First-principles data

## NiCoPt2O6 [Cmmm]
r2SCAN+U results
volume: 11 Å³ per atom

## Zn(OH)2·H2O [Pc]
r2SCAN+rVV10 results
volume: 8 Å³ per atom

## Cs4S [P6_3/mmc]
PBE results
volume: 90 Å³ per atom

## Ni2ScH6 [P6/mmm]
r²SCAN results
volume: 7 Å³ per atom

## InTe2O5F [C2221]
r²SCAN results
volume: 15 Å³ per atom
experiment: volume = 14.30 Å³/atom (293 K, diffraction)

## magnesium alanate [P2]
vdW-DF-cx results
volume: 10 Å³ per atom

## lanthanum tantalate [I4_1/a]
HSE06 results
volume: 14 Å³ per atom
experiment: LaTaO4 (Cmc21): volume = 13.61 Å³/atom (diffraction)

## Cd4Ag2PtRh [P4mm]
r2SCAN+rVV10 results
volume: 17 Å³ per atom